compound	space group	case	method	remark	result	expt.
(100)-oriented orthorhombic Sc2S2Se surface	Immm, #71	11.1 Å film	HSE12s	-	calculated band gap 2.09 eV	-
Sc2Ga3AlN6	Cmmm	-	HSE06 hybrid DFT	-	volume 10.0 Å³/atom	-
orthorhombic Cu5Pt2Mn	Pbam, #55	-	HSE06 hybrid DFT	-	density of states within about 0.4 eV of the Fermi level 0.195 states/eV per atom; largest spin moment on one atom 4.330 μB	-
monoclinic AlGa2Sr2	C2/m, #12	Cu_Ga (9-fold site), 1 in 12	DFT (PBEsol)	-	density of states within about 0.4 eV of the Fermi level 0.526 states/eV per atom	-
trigonal Mo2C	P-31m, #162	-	r2SCAN meta-GGA	-	density of states within about 0.2 eV of the Fermi level 0.623 states/eV per atom	-
CrB-type ScSi	Cmcm	Ta substituting for Sc, 1 in 14	DFT (PBEsol)	-	density of states within about 0.4 eV of the Fermi level 0.512 states/eV per atom	-
orthorhombic Ge2STe	Pmc21, #26	Al_Ge (next to 1 S), 1 in 16	r²SCAN+rVV10	doubtful	net spin moment of the cell 0.111 μB; largest spin moment on one atom 0.018 μB	-
hexagonal FeGe	-	-	HSE06 hybrid DFT	-	calculated band gap 0.00 eV	band gap = 0 eV (hexagonal kagome (CoSn type), metallic, no gap)
NbIr	Pmma	(100) surface, 6.8 Å film	r²SCAN+SOC	-	work function 4.60 eV	-
monoclinic Zn2Hg3Se5	Cm, #8	V_Zn^× (site 1 of 2), 30-atom cell, from the pure elements	r2SCAN meta-GGA	doubtful	formation energy 3.05 eV	-
orthorhombic Mo2Nb2O9N	Imma, #74	far pair	r2SCAN meta-GGA	-	shortest distance between the two N atoms 5.335 Å	-
hexagonal Ir3Y5	P63/mcm, #193	Hf_Y (14-fold site), 1 in 20	DFT-LDA	-	density of states within about 0.4 eV of the Fermi level 0.737 states/eV per atom	-
monoclinic Bi4Sb2Se4Te5	Cm, #8	nanosheet, 1 layer	HSE06+D3	-	mean distance to the nearest neighbour 2.903 Å; height between the outermost atoms 7.465 Å; lattice constant a 4.216 Å; lattice constant b 21.91 Å	-
MnFe7Pd6Ni2	C2	-	r2SCAN meta-GGA	-	volume 13.3 Å³/atom	-
monoclinic MoTi3C4	C2/m, #12	-	DFT (PBEsol)	-	density of states within about 0.2 eV of the Fermi level 0.322 states/eV per atom; shear modulus (Hill average) 212.2 GPa; Young's modulus (Hill average) 513.3 GPa; Poisson's ratio (Hill average) 0.209; longitudinal speed of sound in a polycrystal 9.784 km/s; transverse speed of sound in a polycrystal 5.933 km/s	-
rhombohedral Ga4NiRh2La	R-3m, #166	-	r2SCAN meta-GGA	-	lattice constant a 4.198 Å; lattice constant c 26.66 Å	-
Ba3Sc2WO9	P-3m1	neutral O vacancy (next to 2 Sc), 30-atom cell	DD-RSH-CAM	doubtful: the moment doesn't fit the electron count, so bands are partly filled on this k-mesh	calculated widest gap near the Fermi level 2.664 eV; calculated gap between filled and empty levels 0.000 eV; net spin moment of the cell 1.5 μB; largest spin moment on one atom 0.289 μB	-
(110)-oriented orthorhombic AlGaNP surface	Pmc21, #26	9.1 Å film	HISS	-	calculated smallest direct gap 2.800 eV	-
face-centered cubic Co	-	Cd_Co, 1 in 27	PET-OMat-S (machine-learned potential)	-	substitution energy 1.35 eV	-
tetragonal Ba5Ge2Bi	I4/mcm, #140	Ba_i^×, 32-atom cell	r²SCAN+SOC	-	density of states within about 0.4 eV of the Fermi level 0.643 states/eV per atom	-
trigonal PtB	P-3m1, #164	-	MS-B86bl	-	density of states within about 0.2 eV of the Fermi level 0.094 states/eV per atom	-
(11-20)-oriented trigonal Ga2Ir2ScMg surface	P-3m1, #164	4.3 Å film	r2SCAN meta-GGA	-	mean distance to the nearest neighbour 2.565 Å; distance between the film's outermost nuclei 2.976 Å; shortest distance between two atoms 2.520 Å	-
monoclinic Au5Pd	P2/m, #10	-	mBEEF	-	density of states within about 0.4 eV of the Fermi level 0.293 states/eV per atom	-
La2BiTe	R-3m	(11-20) surface, 9.2 Å film	MVS	-	density of states within about 0.2 eV of the Fermi level 0.559 states/eV per atom	-